Formula  Space group  System  Theory  Remark  Result  experiment
TiPBr  Pmmn, no. 59  -  LDA (VWN)  -  density of states within about 0.2 eV of the Fermi energy 0.233 states/eV per atom  -
(010)-oriented TiZrN surface  Cmmm, no. 65  slab thickness = 15.4 Å  PBE  -  density of states within about 0.2 eV of the Fermi energy 0.832 states/eV per atom  -
(110)-oriented CsCl-type MoTa surface  -  slab thickness = 13.6 Å  PBEsol  -  density of states within about 0.2 eV of the Fermi energy 0.787 states/eV per atom  -
Mg3RuC4  Immm  (100) surface, 6.8 Å film  PBEsol  -  density of states within about 0.2 eV of the Fermi energy 0.400 states/eV per atom  -
LiMg7  P-6m2  -  PBEsol  -  density of states within about 0.2 eV of the Fermi energy 0.368 states/eV per atom  -
(010)-oriented NbTi2Zr2N5 surface  Immm, no. 71  slab thickness = 4.4 Å  PBEsol  -  density of states within about 0.2 eV of the Fermi energy 0.578 states/eV per atom  -
(0001)-oriented Pr surface  P6_3/mmc, no. 194  slab thickness = 8.3 Å  r2SCAN+rVV10  -  density of states within about 0.2 eV of the Fermi energy 3.342 states/eV per atom; spin polarization around the Fermi energy 77.29 %; maximum atom-resolved spin moment 2.994 μB  -
HfZrN2  Pmmn  (100) surface, 7.9 Å film  PBEsol  -  density of states within about 0.2 eV of the Fermi energy 0.532 states/eV per atom  -
fcc Ni  -  -  PW91  -  density of states within about 0.2 eV of the Fermi energy 1.582 states/eV per atom; avg. Fermi velocity v_F 2.966 10⁵ m/s; spin polarization around the Fermi energy -79.03 %; maximum atom-resolved spin moment 0.689 μB  ordered moment = 0.6 μB (for Ni, reduced to saturation at 0 K)
(11-20)-oriented SnPdAuIn surface  P3m1, no. 156  slab thickness = 6.3 Å  PBEsol  -  density of states within about 0.2 eV of the Fermi energy 0.513 states/eV per atom  -
Nb4CN2  I-4m2  (100) surface, 8.8 Å film  PBE  -  density of states within about 0.2 eV of the Fermi energy 0.529 states/eV per atom  -
(010)-oriented Ni2PI surface  Cm, no. 8  slab thickness = 7.4 Å  PBE  -  density of states within about 0.2 eV of the Fermi energy 0.557 states/eV per atom  -
(100)-oriented IrRuO4 surface  P-42_1m, no. 113  slab thickness = 6.7 Å  r2SCAN  -  density of states within about 0.2 eV of the Fermi energy 0.810 states/eV per atom  -
(110)-oriented AlGaCu surface  F-43m, no. 216  slab thickness = 10.1 Å  PBEsol  doubtful  density of states within about 0.2 eV of the Fermi energy 0.285 states/eV per atom  -
(100)-oriented Fe2SeTe surface  Pmmn, no. 59  slab thickness = 3.9 Å  LDA  -  density of states within about 0.2 eV of the Fermi energy 1.016 states/eV per atom; spin polarization around the Fermi energy -37.59 %; maximum atom-resolved spin moment 1.004 μB  -
rocksalt TiN  Fm-3m, no. 225  -  LDA  -  density of states within about 0.2 eV of the Fermi energy 0.406 states/eV per atom; avg. Fermi velocity v_F 7.252 10⁵ m/s  -
TiS2  P-3m1, no. 164  -  r2SCAN  -  density of states within about 0.2 eV of the Fermi energy 0.101 states/eV per atom  -
(100)-oriented Ni2GeSi surface  P2_1, no. 4  slab thickness = 13.7 Å  PBE  -  density of states within about 0.2 eV of the Fermi energy 0.403 states/eV per atom  -
Ag2Sc  -  (001) slab, around 14 angstroms thick, outermost silver swapped out for gold  LDA  -  density of states within about 0.2 eV of the Fermi energy 0.712 states/eV per atom  -
YCu  Pm-3m  -  r2SCAN  -  density of states within about 0.2 eV of the Fermi energy 0.542 states/eV per atom; avg. Fermi velocity v_F 6.376 10⁵ m/s  -
(100)-oriented MoWSi4 surface  C2/m, no. 12  slab thickness = 11.7 Å  PBEsol  -  density of states within about 0.2 eV of the Fermi energy 0.415 states/eV per atom  -
CuNi3Pt2  -  (001) slab, thickness ≈ 12 Å, indexed as {101} in the underlying tetragonal cell, Ir substituted for the outermost Ni  LDA  -  density of states within about 0.2 eV of the Fermi energy 1.469 states/eV per atom; spin polarization around the Fermi energy -15.62 %; maximum atom-resolved spin moment 0.436 μB  -
SnGe  R-3m, no. 166  -  PBEsol  doubtful  density of states within about 0.2 eV of the Fermi energy 0.066 states/eV per atom  -
B2 RuAl  Pm-3m  -  PBE  -  density of states within about 0.2 eV of the Fermi energy 0.806 states/eV per atom; avg. Fermi velocity v_F 5.484 10⁵ m/s  -
Y3Au2  P4/mbm  (100) surface, 4.0 Å film  r2SCAN  -  density of states within about 0.2 eV of the Fermi energy 1.019 states/eV per atom  -
Ga3N2As  I-4m2  (100) surface, 5.3 Å film  PBE  -  density of states within about 0.2 eV of the Fermi energy 0.150 states/eV per atom  -
TaNb2C3  P-3m1  (10-10) surface, 11.0 Å film  PBE  -  density of states within about 0.2 eV of the Fermi energy 0.386 states/eV per atom  -
(110)-oriented Heusler ZnCo2Ge surface  -  slab thickness = 4.0 Å  PBEsol  -  density of states within about 0.2 eV of the Fermi energy 1.525 states/eV per atom  -
Ni3Fe2  C2/m, no. 12  -  PBEsol  -  density of states within about 0.2 eV of the Fermi energy 1.000 states/eV per atom; spin polarization around the Fermi energy -66.94 %; maximum atom-resolved spin moment 2.608 μB  -
(11-20)-oriented RuMo surface  P-6m2, no. 187  slab thickness = 9.7 Å  PBEsol  -  density of states within about 0.2 eV of the Fermi energy 1.062 states/eV per atom  -
Co  -  (110) slab, around 8 angstroms thick, outermost cobalt swapped out for nickel  PBE  -  density of states within about 0.2 eV of the Fermi energy 1.254 states/eV per atom; spin polarization around the Fermi energy -78.19 %; maximum atom-resolved spin moment 1.745 μB  -
(100)-oriented MoW2Si6 surface  C2/m, no. 12  slab thickness = 11.8 Å  PBE  -  density of states within about 0.2 eV of the Fermi energy 0.475 states/eV per atom  -